DFT results

PET-MAD-S 1.6 (machine-learned potential) run on IrPd4Zn5 (P4/mmm, No. 123) finished: lowest optical phonon at the zone centre (negative if imaginary) = 55.51 cm⁻¹
r²SCAN run on Ag3InSnBi (R3, No. 146) finished: density = 9.341 g/cm³, mean distance to the nearest neighbour = 2.971 Å, lattice constant a = 5.886 Å, lattice constant c = 13.62 Å, mean distance from the Ag site to its 8 nearest neighbours = 2.999 Å
r²SCAN run on In2SnS (I-42d, No. 122), +4.5% equibiaxial strain in (001), other strain components zero finished: energy relative to the unstrained cell = 32.34 meV/atom, mean in-plane stress, positive in tension = 3.399 GPa
HSE run on CsLiFeS2 (Cmme), spins up-up-down finished: net moment = 0.27 μB per atom
PET-OMat-S (machine-learned potential) run on Ti3NbC2N2 (R3m, No. 160) finished: elastic constant C44 = 170.3 GPa, Poisson's ratio (Hill average) = 0.250, longitudinal speed of sound in a polycrystal = 8.950 km/s, transverse speed of sound in a polycrystal = 5.167 km/s, elastic Debye temperature = 785.8 K
r²SCAN run on clinopyroxene CaFeSi2O6, nonmagnetic calculation finished: volume = 10.7 Å³ per atom [experiment: CaFeSi2O6 (C2/c): volume = 11.35 Å³/atom (diffraction)]
PBEsol+D3 run on MgGeP2 (I-42d, No. 122), (001)-plane biaxial strain: +3% finished: volume = 21.7 Å³ per atom
r²SCAN run on Ga5NSb4 (Imm2) finished: energy of formation = -0.10 eV per atom
GGA-PBEsol run on SmNiSi (I41md, No. 109) finished: energy of formation = -0.64 eV per atom
HSE run on CuAl2O4 spinel, +0.5% strain applied along the [111] axis (remark: doubtful: the run may have ended in a false, metastable or unconverged electronic or spin state) finished: computed band gap = 0.00 eV
revTPSS run on Ni2Cu (P-3m1), -1.5% biaxial strain in the (0001) plane finished: net moment = 0.31 μB per atom
HISS run on TaRu3 (Pm-3m, No. 221) finished: density of states within about 0.2 eV of the Fermi level = 0.840 states/eV per atom, mean Fermi velocity = 6.246 10⁵ m/s, shear modulus (Hill average) = 126.5 GPa, Young's modulus (Hill average) = 336.4 GPa, elastic constant C11 = 412.6 GPa, elastic constant C12 = 286.6 GPa
GGA-PBEsol run on Ni2Pt7 (Fmmm) finished: volume = 14.1 Å³ per atom
r²SCAN run on UNi5 (F-43m, No. 216), (111)-plane biaxial strain: +3% finished: lattice constant a = 6.774 Å, density = 11.38 g/cm³, mean distance to the nearest neighbour = 2.477 Å, shortest distance from U to its first shell of neighbours = 2.766 Å, longest distance from U to its first shell of neighbours = 2.979 Å, strain normal to the (111) plane = -2.601 % [experiment: unstrained UNi5 (F-43m): density = 11.3 g/cm³; unstrained UNi5 (UNi5 type (AuBe5 type), cubic, F-43m): a = 6.78 Å (X-ray diffraction)]
GGA-PBEsol run on GeSi2 (P-3m1), +2.4% biaxial strain in the (0001) plane finished: energy relative to the unstrained cell = 15.18 meV/atom, mean in-plane stress, positive in tension = 4.623 GPa
r²SCAN+rVV10 run on MgCePt2P2 (P-3m1) finished: computed band gap = 0.00 eV
rVV10 run on SrMn2O8 (P-3m1, No. 164) finished: volume = 15.4 Å³ per atom
TM run on TaMo4Se10 (P1, No. 1) finished: density of states within about 0.4 eV of the Fermi level = 0.351 states/eV per atom
PBEsol+DMFT run on TiGa4 (Im-3m, No. 229) finished: computed band gap = 0.00 eV
SevenNet-0 (machine-learned potential) run on Hg4ZnSe2Te3 (R3m, No. 160) finished: volume = 32.8 Å³ per atom
PBEsol+D3(BJ) run on AuPSe2 (Pm, No. 6) finished: density of states within about 0.2 eV of the Fermi level = 0.137 states/eV per atom
GGA-PBEsol run on SrMnGe (P4/nmm, No. 129) finished: lattice constant a = 3.975 Å, lattice constant c = 9.015 Å, density = 5.016 g/cm³, mean distance to the nearest neighbour = 2.664 Å [experiment: a = 4.398, c = 7.518 Å (diffraction)]
GGA-PBEsol run on TlSnSbBr6 (P312, No. 149), (0001)-plane biaxial strain: -3.6% finished: computed smallest direct gap = 1.616 eV
MACE-MPA-0 (machine-learned potential) run on IrCoZn6 (Pmm2) finished: volume = 13.6 Å³ per atom